Computed values

formula	space group	system	method	volume [Å³/atom]	experiment
H-type La2Si2O7	P-1	-1.6% uniaxial strain along [010]	GGA-PBEsol	12.8	unstrained La2Si2O7 (P-1): volume = 13.17 Å³/atom (diffraction)